orthorhombic SnCs$_2$I$_2$Cl$_2$ [Fmm2] | HSEsol | formation energy from the elements -1.47 eV per atom
rhombohedral Cs$_3$Sb$_2$Cl$_9$ [R3m] | r2SCAN+rVV10 | calculated band gap 2.88 eV [observed: Cs3Sb2Cl9 (P-3m1): optical gap = 3.09 eV (powder)]
Tl3TaSe4 [I-43m] | r2SCAN meta-GGA | magnetization M 0.00 μB/atom
monoclinic AuPdRbS$_2$ [C2/m] | HSE06 hybrid DFT | calculated band gap 2.22 eV
tetragonal MnRbSbAs [P4/nmm] | the learned potential PET-OMATPES, at its own relaxed structure and not DFT's | volume V from ML-potential-only geometry optimization 30.78 A^3/atom | ΔE$_f$ (MLIP-only relaxation) -0.514 eV per atom | energy relative to competing phases after MLIP-only relaxation 56 meV per atom
K3Mg2PCl4 [R-3m] | HSE06 hybrid DFT | calculated band gap 3.38 eV
trigonal Sr$_2$TeCl$_2$ [P$\bar{3}$m1] | r2SCAN meta-GGA | modulus of rigidity 18 GPa | elastic modulus (E) 45 GPa
orthorhombic VO$_2$ [Pmn2$_1$] | PBE+U | formation energy from the elements -2.44 eV per atom [observed: VO2 (P21/c): formation enthalpy = -714.1 kJ/mol (298 K)]